DFT results

- Hf6IrN4 in Cmcm: r2SCAN DOS at the Fermi level (SOC included) 0.33 per eV per atom, spin-orbit-corrected cohesive energy E_coh 7.21 eV atom⁻¹
- Y6CP2Te3 in C2/m: r2SCAN Te 5s-band center vs. E_F (occupied states) -12.18 eV, number of electrons in occupied 5p states per Te atom 4.6, Te 5p-band center vs. E_F (occupied states) -3.76 eV
- LaIrSi2 in R-3m: r2SCAN interband imaginary permittivity ε″ at 3 eV 11, interband imaginary permittivity ε″ at 5 eV 8.4
- BaAuSnGe2 in I4mm: r2SCAN plasma frequency ω_p 4.84 eV, rms band velocity at the Fermi level 9.64 ×10⁵ m/s, product of electrical resistivity ρ and carrier mean free path λ 21.5 ×10⁻¹⁶ Ω m², minimum plasma energy ħω_p 2.71 eV, largest intraband plasma frequency 5.61 eV, best-axis ρλ 16.5 ×10⁻¹⁶ Ω m²
- Ga2AlCrO6 in R3: r²SCAN+U maximum integrated spin magnetization within an atomic sphere 2.43 μB
- V3Mo in Fm-3m: r2SCAN interband imaginary permittivity ε″ at 3 eV 22, interband imaginary permittivity ε″ at 5 eV 12
- Ca2Pd4GaGe3 in P-4m2: r2SCAN partial DOS of Ca 3d states at E_F per eV and Ca atom 0.40, partial DOS of Pd 4d states at E_F per eV and Pd atom 0.29, partial DOS of Ga 4s states at E_F per eV and Ga atom 0.052, partial DOS of Ga 4p states at E_F per eV and Ga atom 0.49, partial DOS of Ge 4s states at E_F per eV and Ge atom 0.049, partial DOS of Ge 4p states at E_F per eV and Ge atom 0.56
- CaAl2Si2 in P-3m1: r2SCAN partial DOS of Ca 3d states at E_F per eV and Ca atom 0.077, partial DOS of Al 3p states at E_F per eV and Al atom 0.035, partial DOS of Si 3p states at E_F per eV and Si atom 0.097
- Ba2ScWO6 in R-3m: r²SCAN+U shifted to the HSE06 gap theoretical excess of the optical onset over the energy gap 0.58 eV, direct-transition absorption onset at α = 10 × 10⁴ cm⁻¹ 1.30 eV, α_dir(589 nm) 1.6 per μm, photovoltaic efficiency limit of a 0.5 μm film from direct optical transitions 11.1 %
- Sr4VMoO8 in C2/m: r²SCAN+U hole effective mass along [101] 1.1 m₀, hole effective mass along [10−1] 14 m₀, hole eff. mass (b direction) 15 m₀
- HfZrAg2Ge4 in P4mm: r2SCAN energy width ΔE of the hyperbolic window 0.00 eV, average interband contribution to Im(ε) in the 800–2500 nm range 37
- InTa4Te6Se2 in Imm2: r²SCAN+rVV10 average atomic basin volume of indium from Bader analysis 22.7 Å^3, average atomic basin volume of tantalum from Bader analysis 16.0 Å^3, average atomic basin volume of tellurium from Bader analysis 33.7 Å^3, average atomic basin volume of selenium from Bader analysis 29.1 Å^3
- orthorhombic Sb2Se3 in Pnma: r²SCAN+rVV10 second-order elastic constant C11 30.0 GPa, second-order elastic constant C12 15.7 GPa, second-order elastic constant C13 14.5 GPa, second-order elastic constant C22 83.1 GPa, second-order elastic constant C23 23.2 GPa, second-order elastic constant C33 43.0 GPa
- vacancy-ordered double perovskite Cs2TeCl6: r²SCAN+rVV10 theoretical bandgap 2.76 eV; vs experiment: optical gap 3.15 eV (powder, 300 K, UV-vis absorption)
- Gd2H2ICl3 in P3m1: r²SCAN+rVV10 magnitude of the spin contribution to the gadolinium magnetic moment in the presence of SOC 6.82 μB
- MgAs2 in P21/c: r²SCAN+rVV10 G-modulus 18.0 GPa, Young's modulus 47.5 GPa, Poisson ratio (ν) 0.32, density ρ 3.64 g/cc, hydrostatic bulk modulus 42.7 GPa, A^U 0.77
- CsAgMoCl6 in P312: r²SCAN+U+rVV10 m_e* in the ab plane 1.1 m₀, electron effective mass along c 10 m₀
- Hf3Te4 in P6_3/m: r²SCAN+rVV10 nearest-neighbour bond length d(Hf–Te) 2.87 Å
- RhPt2Zn4 in I4/mmm: r2SCAN ħω_p (intraband, unscreened) 5.45 eV, minimum principal-axis bare plasma energy ħω_p,min 4.40 eV, lowest-energy plasmon 12.35 eV, plasmonic figure of merit −ε′/ε″ at 633 nm 0.18, percentage of solar radiation absorbed by an opaque slab 39 %, luminous transmittance of a 10 nm thick film 25 %
- SrInGaF6 in P312: r2SCAN electron density-of-states effective mass 0.83 m₀, 300 K effective density of conduction-band states N_C 1.9e+19 cm⁻³, energy separation to the next conduction band 1.27 eV, valence-band hole effective mass 1.9 m₀, m_dh* 2.8 m₀, effective density of states in the valence band at 300 K 1.2e+20 cm⁻³
- Cs2Th(BO3)2 in R-3m: r2SCAN volume 17.4 Å³/atom
- Au2Zn2In in I4/mmm: r2SCAN DOS at the Fermi level (SOC included) 0.33 per eV per atom
- Ag2Zn3 in C2/m: r2SCAN λ_dip (reflectance) 460 nm, reflectance R(λ_dip) 66 %
- Sc3AgAu2 in P4/mmm: r2SCAN interband imaginary permittivity ε″ at 0.5 eV 64, interband imaginary permittivity ε″ at 0.75 eV 23, interband imaginary permittivity ε″ at 1 eV 9.3, interband imaginary permittivity ε″ at 1.25 eV 5.9, interband imaginary permittivity ε″ at 1.5 eV 6.3, interband imaginary permittivity ε″ at 2 eV 5.1